Cd$_3$Hg$_2$ZnTe$_6$ [P3m1, trigonal], In substituting for Hg (site 2 of 2), with 12.5% indium | PBE | unit-cell parameter a 4.651 angstrom | cell parameter along the c axis 22.81 angstrom | average of the 4 shortest interatomic distances from the doping site 2.895 angstrom | relative change in mean atomic volume 0.779 %
BiCl4 [Cmmm] | PBE+D3(BJ) | unit-cell parameter a 7.674 angstrom | lattice constant b 9.419 angstrom | cell parameter along the c axis 3.992 angstrom | ρ 4.038 g/cm^3 | average nearest-neighbor distance 2.620 angstrom | average distance from Bi to its 6 nearest neighbors 2.669 angstrom
Ba2CaWO6 [I4/m] | r2SCAN | unit-cell parameter a 5.928 angstrom | cell parameter along the c axis 8.440 angstrom | ρ 6.657 g/cm^3 | average nearest-neighbor distance 2.141 angstrom | average distance from Ba to its 12 nearest neighbors 2.980 angstrom [experiment: a = 5.936, c = 8.393 Å (powder X-ray diffraction)]
Hf1 O6 Ru1 Sr2 [C2/m, No. 12], Ag_{Sr}, 1 in 8 | PBE | unit-cell parameter a 9.845 angstrom | lattice constant b 5.694 angstrom | cell parameter along the c axis 5.722 angstrom | average of the 12 shortest interatomic distances from the doping site 2.908 angstrom | relative change in mean atomic volume -0.696 %
TaReS$_2$Te$_2$ [Imm2, orthorhombic] | PBEsol | unit-cell parameter a 7.024 angstrom | lattice constant b 7.451 angstrom | cell parameter along the c axis 10.19 angstrom | ρ 8.550 g/cm^3 | average nearest-neighbor distance 2.499 angstrom | shortest interatomic distance 2.362 angstrom
A15 niobium-germanium, Al substituting for Ge, 1 of 8 replaced | r2SCAN | unit-cell parameter a 5.148 angstrom | average of the 12 shortest interatomic distances from the doping site 2.896 angstrom | relative change in mean atomic volume 0.245 %
Ti$_2$TaMoSi$_4$ [Pmm2, orthorhombic] | r2SCAN | unit-cell parameter a 3.032 angstrom | lattice constant b 8.117 angstrom | cell parameter along the c axis 4.859 angstrom | ρ 6.734 g/cm^3 | average nearest-neighbor distance 2.614 angstrom | average distance from Mo to its 12 nearest neighbors 2.762 angstrom
Sc$_2$InN$_3$ [P-3m1, trigonal], Si substituting for In, +3% equibiaxial strain in (0001) ∥ cubic {111}, replacing 1 in every 4 | LDA | unit-cell parameter a 3.287 angstrom | cell parameter along the c axis 7.441 angstrom | average of the 6 shortest interatomic distances from the doping site 2.059 angstrom | relative change in mean atomic volume -1.667 %
Ti$_2$AgLi [P4mm, tetragonal], Hf substituting for Ti (next to 4 Li and 8 Ti), with 12.5% hafnium | PBE | unit-cell parameter a 2.930 angstrom | cell parameter along the c axis 8.263 angstrom | average of the 12 shortest interatomic distances from the doping site 2.990 angstrom | relative change in mean atomic volume 1.806 %
YSc$_2$N$_3$ [P-3m1, trigonal], C substituting for N (site 3 of 3), with 5.56% carbon | PBE | unit-cell parameter a 3.298 angstrom | cell parameter along the c axis 16.12 angstrom | average of the 6 shortest interatomic distances from the doping site 2.320 angstrom | relative change in mean atomic volume 0.642 %
zirconium(IV) chloride (ZrCl$_4$) [P2/c, monoclinic] | PBE+D3(BJ) (remark: doubtful) | unit-cell parameter a 6.346 angstrom | lattice constant b 7.436 angstrom [experiment: a = 6.361, b = 7.407, c = 6.256 Å (X-ray diffraction, on the paper's own axes)]
Zn$_2$GeSiN$_4$ [Pc, monoclinic] | PBEsol | unit-cell parameter a 5.110 angstrom | lattice constant b 5.342 angstrom | cell parameter along the c axis 8.121 angstrom | interaxial angle β in the conventional cell 128.9 deg
Al$_4$SbP$_3$ [P-43m, cubic] | PBEsol | unit-cell parameter a 5.642 angstrom
MoReS4 [Cm] | PBE+D3(BJ) | unit-cell parameter a 12.14 angstrom | lattice constant b 3.115 angstrom | cell parameter along the c axis 5.460 angstrom | ρ 6.680 g/cm^3 | average nearest-neighbor distance 2.385 angstrom | interaxial angle β in the conventional cell 98.75 deg
BiSb$_3$Se$_3$Te$_3$ [Cm, monoclinic] | r2SCAN+D3(BJ) | unit-cell parameter a 7.251 angstrom | lattice constant b 4.182 angstrom | cell parameter along the c axis 20.14 angstrom
Sc$_3$InN$_4$ [Cmmm, orthorhombic] | PBEsol | unit-cell parameter a 6.347 angstrom | lattice constant b 9.066 angstrom | cell parameter along the c axis 3.199 angstrom
Pb$_2$SSe [R-3m, rhombohedral], Sb substituting for Se, 1 of 7 replaced | PBE | unit-cell parameter a 4.330 angstrom | cell parameter along the c axis 21.24 angstrom | average of the 6 shortest interatomic distances from the doping site 3.111 angstrom | relative change in mean atomic volume 0.160 %
Mg$_2$STe [Cm, monoclinic], at a (11-20) biaxial strain of +2.4%, indices referred to the ordered structure's axes | PBE | unit-cell parameter a 7.654 angstrom | lattice constant b 4.226 angstrom | cell parameter along the c axis 7.187 angstrom
Hf4TiC2N3 [Cm] | r2SCAN | unit-cell parameter a 5.557 angstrom | lattice constant b 3.210 angstrom | cell parameter along the c axis 13.11 angstrom
Cd$_2$ZrO$_4$ [I4$_1$/amd, tetragonal], Cl substituting for O, 1 of 16 replaced | PBE | unit-cell parameter a 6.782 angstrom | cell parameter along the c axis 9.402 angstrom | average distance from the dopant site to its nearest neighbor 2.718 angstrom | relative change in mean atomic volume 5.936 %
HfZrAs$_2$Br$_2$ [P2/m, monoclinic] | PBE+D3(BJ) | unit-cell parameter a 6.230 angstrom | lattice constant b 3.535 angstrom | cell parameter along the c axis 6.477 angstrom | ρ 6.755 g/cm^3 | average nearest-neighbor distance 2.674 angstrom | interaxial angle β in the conventional cell 93.18 deg
LaYAl$_2$O$_6$ [Imm2, orthorhombic] | PBE | unit-cell parameter a 5.341 angstrom | lattice constant b 7.552 angstrom | cell parameter along the c axis 5.358 angstrom
Al$_2$Cu [Immm, orthorhombic], Sn substituting for Al, 1 of 18 replaced | PBEsol | unit-cell parameter a 2.862 angstrom | lattice constant b 3.791 angstrom | cell parameter along the c axis 8.111 angstrom | average of the 12 shortest interatomic distances from the doping site 2.824 angstrom | relative change in mean atomic volume 2.625 %
SrHfSb$_2$Te$_2$ [Pmm2, orthorhombic], S substituting for Te (13-fold site), ε$_{biaxial}$ = -0.75%, strain plane (100) in the ordered-cell basis, doping level 1/8 | PBEsol | unit-cell parameter a 4.193 angstrom | lattice constant b 4.204 angstrom | cell parameter along the c axis 9.208 angstrom | average of the 13 shortest interatomic distances from the doping site 3.403 angstrom | relative change in mean atomic volume -0.891 %